Calculated properties

At the r2SCAN0 level, rhombohedral Ca8Pt6BNF48 [R-3] (NM calculation) shows a calculated smallest direct gap of 5.97 eV and a density of 4.49 g/cm3.
According to HSE, SrH(OH) [P4/nmm] has a calculated smallest direct gap of 4.25 eV, a density of 3.82 g/cm3 and an energy relative to competing phases of 6 meV atom⁻¹.
According to HSE, orthorhombic La3SbO7 [Cmcm] has a calculated smallest direct gap of 5.05 eV, a calculated E_g (with SOC) of 4.71 eV, a density of 6.56 g/cm3 and an energy relative to competing phases of -60 meV atom⁻¹.
According to HSE, trigonal magnesium zinc selenide (MgZn4Se5) [P3m1] has a calculated smallest direct gap of 2.45 eV, a calculated E_g (with SOC) of 2.31 eV, a density of 4.75 g/cm3 and an energy relative to competing phases of 11 meV atom⁻¹.
At the HSE level, ZrCuSiAs-type LaZnAsO shows a calculated smallest direct gap of 1.29 eV. As measured, it has an optical gap of 1.5 eV (direct allowed; weak absorption tail below 3 eV, assigned with bulk data and calculations, optical absorption).
At the HSE level, monoclinic thallium chromium sulfide (TlCr3S5) [C2/m] shows a calculated smallest direct gap of 2.00 eV.
According to HSE, Ag2SeO4 [Fddd] has a calculated smallest direct gap of 2.41 eV and a calculated E_g (with SOC) of 2.16 eV.
At the HSE level, zircon-type dysprosium chromate (remark: 4f levels left out) shows a calculated smallest direct gap of 2.34 eV.
According to r2SCANh, perovskite calcium manganite [Pnma] has a calculated smallest direct gap of 2.44 eV, a density of 4.68 g/cm3 and an energy relative to competing phases of 9 meV atom⁻¹. In the lab, CaMnO3 (Pnma) shows a band gap of 1.55 eV (onset of optical conductivity).
At the HSE level, Mg2CdTeSe2 [Cmc21] shows a calculated smallest direct gap of 2.82 eV and a calculated E_g (with SOC) of 2.63 eV.
At the HSE level, monoclinic calcium hafnium oxide (Ca2Hf3O8) [C2/m] shows a calculated smallest direct gap of 5.98 eV, a calculated E_g (with SOC) of 5.84 eV, a density of 6.71 g/cm3 and an energy relative to competing phases of 44 meV atom⁻¹.
According to HSE, Er2CI2 [P-3m1] (remark: 4f levels left out) has a calculated smallest direct gap of 1.65 eV and a calculated E_g (with SOC) of 0.87 eV.
At the r2SCANh level, M-yttrium niobate shows a calculated smallest direct gap of 5.20 eV, a density of 5.57 g/cm3 and an energy relative to competing phases of -115 meV atom⁻¹. In experiments on it, the band gap is 4.1 eV and the density is 5.57 g/cm³ (β-fergusonite, calculated from cell).
According to HSE, monoclinic Cu2ZnSiTe2S2 [C2] has a calculated smallest direct gap of 1.78 eV.
At the HSE level, Ca3V2O8 [C2/c] shows a calculated smallest direct gap of 5.11 eV. In experiments on Ca3V2O8 (R3c), the optical gap is 3.55 eV (powder, UV-vis diffuse reflectance onset).
At the HSE level, tetragonal silver zinc indium telluride (AgZnInTe3) [I-42d] shows a calculated smallest direct gap of 1.23 eV, a calculated E_g (with SOC) of 0.96 eV, a density of 5.73 g/cm3 and an energy relative to competing phases of 10 meV atom⁻¹.